{"formula": "2H β-GaSe", "measured": "volume = 24.13 Å³/atom (diffraction)", "xc": "PBEsol+D3(BJ)", "mean atomic volume [A^3/atom]": 23}
{"formula": "Ce2NiZrO6", "sg": "Fm-3m", "xc": "SevenNet-0 (machine-learned potential)", "mean atomic volume [A^3/atom]": 13}
{"formula": "Ti₂MoWCN", "sg": "Imm2", "case": "(001)-plane biaxial strain: +0.5%", "xc": "optB88-vdW", "mean atomic volume [A^3/atom]": 13}
{"formula": "Si5C3", "sg": "P-43m", "case": "at 2 GPa", "xc": "SevenNet-0 (machine-learned potential)", "mean atomic volume [A^3/atom]": 12}